Computed values

At the GGA-PBEsol level, Ga2BiSb in P-4m2 (ordered P-4m2 structure with 33% unlike-atom pairs) shows a relative energy vs. the P-4m2 ordering with 17% heteroatomic pairs of 0.644 meV atom⁻¹.

According to r²SCAN, Fe3N in P6322 (parallel (FM) spin order) (remark: doubtful) has an average volume per atom of 10.3 A^3/atom. Experiment gives Fe3N (P6322) a volume of 10.58 Å³/atom (diffraction).

According to DFT-LDA, U2Ni3Al in P63/mmc (uniaxial [11-20] strain of +1.6%) has a magnetic moment of 0.23 μ_B/atom.

At the HSE level, Cu4Hg2SiGeS4Se4 in P1 (biaxial ε∥ = -0.8%, (010) plane) shows a longest Hg bond length in the first coordination shell of 2.658 Å and a strain along the (010) plane normal of 0.558 %.